First-principles data

[r2SCAN meta-GGA] PtPdSi₂ (Pmc2₁), (010)-plane biaxial strain: +3.6%: a-axis length = 3.671 Å, b-axis lattice constant = 5.848 Å, c lattice constant = 5.783 Å, density = 9.567 g/cm^3, mean distance to the closest neighbouring atom = 2.436 Å, shortest Si–X distance (X in the first shell) = 2.415 Å
[DFT-LDA] HfZr₃O₈ (R3̄m): average electron effective mass = 0.83 mₑ
[r2SCAN meta-GGA] K₄ZnP₂ (R3̄m): average electron effective mass = 0.30 mₑ
[DFT (PBEsol)] Pb₂ZnSe₃ (P3m1): hole eff. mass (directional harmonic avg.) = 0.537 mₑ
[MACE-MPA-0 (machine-learned potential)] BiMn2ScO6 (R3), -1.6% biaxial strain in the (0001) plane: strain energy per atom = 5.319 meV atom⁻¹, mean biaxial stress (tension positive) = -4.368 GPa
[HSE06@PBE] CsCl (Fm3̄m), constrained to the RbCl lattice: computed VBM–CBM gap = 6.37 eV [lab value: unstrained CsCl (CsCl type, Pm-3m): band gap 8.3 eV (mostly low-temperature values)]
[DFT (PBE)] zircon-type YAsO₄, +0.8% strain applied along the [100] axis: static dielectric constant ε_0 = 10.4
[DFT (PBEsol)] hcp Cu (P6₃/mmc), at 4.5 GPa: volume = 11.2 Å³/atom [lab value: Cu (Fm-3m) at ambient pressure: volume 11.81 Å³/atom (diffraction)]
[DFT (PBE)] La₁₆Fe₄Al₉ (Amm2): volume = 26.6 Å³/atom
[DFT (PBE)] CaSnO₂ (R3m): density = 4.516 g/cm^3, mean distance to the closest neighbouring atom = 2.205 Å, a-axis length = 3.956 Å, c lattice constant = 15.53 Å, ⟨d⟩ from the Ca site to its 3 NNs = 2.374 Å
[PW91] Sb₂S₃, ultrathin sheet, biaxial in-plane strain ε = +1%: frequency of the lowest Γ-point optical mode (negative values denote imaginary frequencies) = 49.25 cm^-1
[optB88-vdW] Al2Mo (P-3m1): density of electronic states g(E) within roughly 0.2 eV on either side of the Fermi level = 0.557 states/eV per atom, Fermi velocity averaged over the Fermi surface = 4.352 10⁵ m/s
[AM05] WIrO₆ (P4/mmm): computed VBM–CBM gap = 0.00 eV
[DFT (PBEsol)] TiAl (P6̄m2), (0001)-plane biaxial strain: -1%: frequency of the lowest Γ-point optical mode (negative values denote imaginary frequencies) = 181.3 cm^-1
[DFT (PBEsol)] Ge₃SiO₈ (P2/m), (010)-plane biaxial strain: +0.8%: hole eff. mass (directional harmonic avg.) = 1.304 mₑ, strain energy per atom = 1.308 meV atom⁻¹, mean biaxial stress (tension positive) = 3.167 GPa
[SevenNet-0 (machine-learned potential)] InAlO₃ (R3c): heat of formation = -2.25 eV atom⁻¹
[DFT (PBE)] HfZrTaN₃ (P3m1), at 5 GPa: density of electronic states g(E) within roughly 0.4 eV on either side of the Fermi level = 0.359 states/eV per atom
[DFT (PBEsol)] hexagonal close-packed Cs: volume = 108.5 Å³/atom [lab value: Cs (Im-3m): volume 111.66 Å³/atom (78 K, diffraction)]
[DFT (PBE)] CuCl₂, ultrathin sheet, biaxial in-plane strain ε = +2% (remark: doubtful): magnetic moment = 0.33 Bohr magnetons per atom
[PET-OMAD-S (machine-learned potential)] ScGeSbTe4 (I-4m2) (remark: without LO-TO splitting): highest optical phonon frequency at Γ = 188 cm^-1
[DFT (PBE)] ZrMoS₈ (P422): heat of formation = -0.56 eV atom⁻¹
[DFT (PBE)] Na2TaNbO6 (R3): volume = 13.3 Å³/atom
[revPBE] Fe4SbP (P4mm): density of electronic states g(E) within roughly 0.4 eV on either side of the Fermi level = 0.871 states/eV per atom, largest on-site spin moment = 2.610 μB
[DFT (PBE)] NaLaTi₂O₆ (Amm2), (010)-plane biaxial strain: +1.2% (remark: doubtful): average electron effective mass = 0.61 mₑ
[revPBE] ScB₂N₃ (Amm2): hole eff. mass (directional harmonic avg.) = 0.896 mₑ
[DFT (PBE)] TiGeSiN₄ (Pm): hole eff. mass (directional harmonic avg.) = 1.123 mₑ
[DFT (PBE)] ZrTiO4 (P-4m2), at 2 GPa: volume = 10.7 Å³/atom
[DFT (PBEsol)] CoNi₂Si₆ (Immm): volume = 12.7 Å³/atom
[DFT (PBEsol)] Na₂H₃CO₄F (P2₁/m), (010)-plane biaxial strain: -1%: average electron effective mass = 0.59 mₑ
[r²SCAN+D3(BJ)] bismuthinite (Bi₂S₃), (001) biaxial strain, ε_∥ = +2.4%, ε_⊥ = 0: mean distance to the closest neighbouring atom = 2.649 Å, shortest S–X distance (X in the first shell) = 2.593 Å, longest center-to-vertex distance in the S coordination polyhedron = 3.094 Å
[DFT (PBE)] Pb₂ZrSnO₆ (P4/mmm): heat of formation = -1.90 eV atom⁻¹
[DFT-LDA] HfZrNbN₃ (I4mm) (remark: doubtful: it includes the strain energy of another functional's geometry): heat of formation = -2.16 eV atom⁻¹